ScInN2 (R-3m, no. 166) was studied in MACE-MPA-0 (machine-learned potential), where its bulk modulus K equals 169 GPa.

Within LDA, simple cubic Sb is found to have a V/N of 28.4 Å³/atom. When it is measured, the volume is 31.55 Å³/atom (diffraction).

Within PBE, a sheet of WS2 (+1.6% uniaxial strain in its plane, at right angles to a shortest lattice vector) is found to have an energy relative to the unstrained structure of 3.041 meV atom⁻¹ and a uniaxial stress (tension positive) of 2.116 N/m.

A sheet of Bi2Se3 was studied in LAK, where its EA equals 4.94 eV.

Zn2SeTe (P3m1, no. 156) was studied in LDA, where its ΔE_f equals -0.36 eV per atom.

Within PBE+D3(BJ), Ag3In4 (I4/mmm, no. 139) is found to have an electronic DOS in a window of about ±0.2 eV centered on the Fermi energy of 0.319 states/eV per atom.

Within WC, zinc-blende HgSe is found to have a G_Hill of 13.85 GPa, a Young's modulus E in the Hill approximation of 38.12 GPa, an elastic stiffness c11 of 60.78 GPa, an elastic stiffness c12 of 46.61 GPa, an elastic stiffness c44 of 21.64 GPa and a ν (Hill average) of 0.376. Experimentally, HgSe (F-43m) has a shear modulus of 14.8 GPa (isotropic average of measured elastic constants), a C11 of 69 GPa (0 K, 10 MHz ultrasonic pulse-echo), a C12 of 46.4 GPa (ultrasonic), a C44 of 22.01 GPa (300 K, 10 MHz ultrasonic pulse-echo) and a Poisson's ratio of 0.361 (isotropic average of measured elastic constants).

Within LDA, CuScO2 (P4/mmm, no. 123) is found to have a ΔE_f of -2.20 eV per atom.

Y2InN3 (C2/m, no. 12) was studied in MACE-MPA-0+D3(BJ) (machine-learned potential), where its shear sound speed (polycrystalline) equals 3.814 km s⁻¹ and its Debye temperature from elastic constants equals 525.4 K.

CoCuGe2 (Pmn21, no. 31) (+1% (100) biaxial strain) was studied in PBEsol, where its cell length a equals 3.430 angstrom, its length of lattice vector b equals 5.390 angstrom, its length of lattice vector c equals 5.866 angstrom, its ρ_calc equals 8.200 g/cm^3, its average distance from each atom to its closest neighbor equals 2.347 angstrom and its shortest Ge–neighbor distance in the first coordination shell equals 2.330 angstrom.

Li3In2 (P-3m1, no. 164) was studied in SevenNet-0 (machine-learned potential), where its ΔE_f equals -0.20 eV per atom. Measurements on Li3In2 (R-3m) find a formation enthalpy of -130.5 kJ/mol (298 K, solution calorimetry in liquid tin).

Within RPBE, TaP (Fm-3m, no. 225) is found to have an electronic DOS in a window of about ±0.2 eV centered on the Fermi energy of 0.699 states/eV per atom.

CdZnSn2O6 (R3, no. 146) was studied in GW (G0W0@PBE), where its calculated smallest direct gap equals 2.710 eV.

PdCoGe2 (Pmm2, no. 25) was studied in PBEsol, where its net magnetic moment μ equals 0.06 μB/atom.

SiO2 (P6222, no. 180) (+2% (0001) biaxial strain) was studied in PBE, where its conduction-band effective mass equals 0.52 m0. In the lab, SiO2 (amorphous) shows an electron mass of 0.5 m_e (film, tunnelling effective mass, thermally grown thin oxide, Fowler-Nordheim tunnelling).

Ga5AlP5As (Cm) (at 1.5 GPa) was studied in PBE (remark: doubtful), where its conduction-band effective mass equals 0.24 m0.

rock-salt ZnO (Fm-3m, no. 225) was studied in PBE+D3(BJ) (remark: doubtful), where its ν (Hill average) equals 0.329 and its polycrystalline longitudinal sound velocity equals 6.269 km s⁻¹. When ZnO (P63mc) is measured, the Poisson's ratio is 0.36 (polycrystal, 298 K). When ZnO (zincite, P63mc) is measured, the longitudinal speed of sound is 6.4 km/s.

InGa4AlP6 (Cm) (+1% biaxial strain in the (100) plane) was studied in HSE06@PBE, where its calculated band gap E_g equals 2.05 eV.

FePdAs2Se2 (P21) was studied in PBEsol, where its cell length a equals 5.844 angstrom, its length of lattice vector b equals 5.839 angstrom, its length of lattice vector c equals 5.860 angstrom, its ρ_calc equals 7.808 g/cm^3, its average distance from each atom to its closest neighbor equals 2.352 angstrom and its cell angle beta (conventional cell) equals 90.56 deg.

Within PBEsol+U, Pb2TiSnO6 (Amm2) (+4.5% shear strain between [001] and [010]) is found to have a conduction-band effective mass of 0.42 m0.

MnFePtNi9 (P4mm, no. 99) was studied in PET-OMat-S (machine-learned potential), where its bulk modulus K equals 185 GPa.

InAlPSb (P3m1) was studied in PET-MAD-S 1.6 (machine-learned potential), where its V/N equals 27.2 Å³/atom.

NaBaNbBiO6 (F-43m, no. 216) (under 12 GPa) was studied in r2SCAN, where its electronic DOS in a window of about ±0.2 eV centered on the Fermi energy equals 0.158 states/eV per atom.

Within PBE, NbSiC2 (P3m1, no. 156) (using the TiSiC2 cell parameters) is found to have an electronic DOS in a window of about ±0.2 eV centered on the Fermi energy of 0.319 states/eV per atom.

Within r2SCAN, TaVO5 (Pmc21, no. 26) is found to have a calculated band gap E_g of 1.92 eV.

YScO3 (P63/mmc, no. 194) was studied in PBE, where its cell length a equals 3.582 angstrom, its length of lattice vector c equals 12.39 angstrom, its ρ_calc equals 4.388 g/cm^3, its average distance from each atom to its closest neighbor equals 2.119 angstrom, its shortest O–neighbor distance in the first coordination shell equals 2.068 angstrom and its longest O–neighbour distance in the first coordination sphere equals 2.306 angstrom. In experiments on YScO3 (perovskite, Pnma), the density is 4.931 g/cm³ (from unit-cell volume).

Within PW91, galena (PbS) (uniaxially strained by +3% along [110]) is found to have an energy relative to the unstrained structure of 4.552 meV atom⁻¹ and a longitudinal stress in uniaxial tension (+) or compression (−) of 1.845 GPa.

Within GFN1-xTB (tight binding), Si3Ge5 (Pmm2, no. 25) (remark: doubtful: the gap is so narrow that the bands may be crossed or inverted) is found to have a calculated smallest direct gap of 0.229 eV.

Within rigid-ion Morse (force field), Al2O3 (R3m, no. 160) (-0.75% (0001) biaxial strain) is found to have an energy relative to the unstrained structure of 1.731 meV atom⁻¹ and a mean in-plane stress (negative in compression) of -4.252 GPa.

ReMoS4 (Pmma, no. 51) (under 2 GPa) was studied in r2SCAN, where its calculated band gap E_g equals 0.00 eV.

Li2SrGeS4 (I-42m, no. 121) (-0.8% (001) biaxial strain) was studied in PBE, where its conduction-band effective mass equals 0.42 m0.

LiGaSiO4 (I212121) (at 3 GPa) was studied in PBEsol, where its V/N equals 10.4 Å³/atom. In experiments on LiGaSiO4 (R3) at ambient pressure, the volume is 11.64 Å³/atom (diffraction).